Mg2SnGeO6 (No. 146) by rigid-ion Morse (force field) -> cell volume per atom 10.7 Å³/atom
In2AlAsSb2 (No. 156) by PBE+D4 -> cell volume per atom 31.0 Å³/atom
CdZn4Se5 (I-4m2), +1.2% biaxial strain in the (001) plane by Stillinger-Weber (force field) -> cell volume per atom 24.0 Å³/atom
Sb4S3Te3 (Immm) by DFT (LDA) -> cell volume per atom 25.6 Å³/atom
HfTi2Mo3N6 (No. 156), -1.6% isotropic strain within the (0001) plane by DFT-r2SCAN -> cell volume per atom 10.0 Å³/atom
MgCuSnGeO6 (No. 146) by DFT-PBEsol -> cell volume per atom 10.5 Å³/atom
beta-GaN, uniaxial [111] strain of -1.5% by PET-MAD-S 1.6 (machine-learned potential) -> cell volume per atom 11.3 Å³/atom [experiment: unstrained GaN (P63mc): volume = 11.52 Å³/atom (diffraction)]
FeAs4 (No. 15), +4.5% isotropic strain within the (100) plane by DFT-PBEsol -> cell volume per atom 19.1 Å³/atom
α-cristobalite SiO2 (No. 92) by DFT-PBEsol -> cell volume per atom 12.9 Å³/atom [experiment: volume = 14.36 Å³/atom (301 K, diffraction)]
Ge3Si3N8 (R-3m) by SevenNet-0 (machine-learned potential) -> cell volume per atom 9.4 Å³/atom
CoPt3GeSi3 (No. 6), uniaxial [100] strain of -1.5% by DFT-PBE -> cell volume per atom 14.7 Å³/atom
Fe7Co (No. 187) by MEAM (force field) -> cell volume per atom 11.7 Å³/atom
hexagonal-diamond Ge, uniaxial [11-20] strain of +2% by RPBE -> cell volume per atom 24.9 Å³/atom [experiment: unstrained Ge (Fd-3m): volume = 22.64 Å³/atom (298 K, diffraction)]
Sn2GeTe3 (P-3m1) by PET-MAD-S 1.6 (machine-learned potential) -> cell volume per atom 30.5 Å³/atom
Ru2IrNi (No. 10), pressurized to 5 GPa by DFT-PBEsol -> cell volume per atom 12.7 Å³/atom
Ti2SSe2Te (P3m1) by PBE+D3(BJ) -> cell volume per atom 21.6 Å³/atom
TiNbAlC (No. 164) by DFT-PBE -> cell volume per atom 14.4 Å³/atom
HfSn3Se8 (No. 1) by DFT-PBEsol -> cell volume per atom 24.4 Å³/atom
RuCo2NiSi8 (No. 65), -1% isotropic strain within the (001) plane by PET-OMat-S (machine-learned potential) -> cell volume per atom 13.5 Å³/atom
WMoS2Se2 (No. 156), +1% isotropic strain within the (0001) plane by r2SCAN+rVV10 -> cell volume per atom 19.6 Å³/atom
Si (No. 217), pressurized to 1 GPa by PET-OMAD-S (machine-learned potential) -> cell volume per atom 21.7 Å³/atom [experiment: Si (Fd-3m) at ambient pressure: volume = 20.02 Å³/atom (298 K, diffraction)]
Nb4RuAlC2 (No. 164) by DFT-r2SCAN -> cell volume per atom 14.2 Å³/atom
Zr2TiGeO8 (No. 8) by DFT-PBEsol -> cell volume per atom 13.1 Å³/atom
Zr4AgCu (C2/m), +0.75% uniaxial strain along [010] by DFT-PBEsol -> cell volume per atom 19.7 Å³/atom
low-temperature monoclinic BaBiO3 (No. 14) by DFT-PBEsol -> cell volume per atom 16.4 Å³/atom [experiment: volume = 16.36 Å³/atom (diffraction)]
GeSi7 (No. 115), -3% isotropic strain within the (001) plane by DFT (LDA) -> cell volume per atom 19.5 Å³/atom
PdNiGe2 (No. 31) by DFT-PBEsol -> cell volume per atom 14.6 Å³/atom
In7P2As5 (No. 160) by GFN1-xTB (tight binding) -> cell volume per atom 27.6 Å³/atom
Na2Si2O5 (No. 123), -1% isotropic strain within the (100) plane by DFT-r2SCAN -> cell volume per atom 9.5 Å³/atom [experiment: unstrained Na2Si2O5 (P21/c): volume = 13.64 Å³/atom (diffraction)]
Sn3Si4C3Ge4 (No. 160) by r2SCAN+rVV10 -> cell volume per atom 18.3 Å³/atom
CoCuTe4 (No. 14) by PET-OMat-S (machine-learned potential) -> cell volume per atom 22.7 Å³/atom
ZnGaAlO4 (Imma) by DFT-PBEsol -> cell volume per atom 9.9 Å³/atom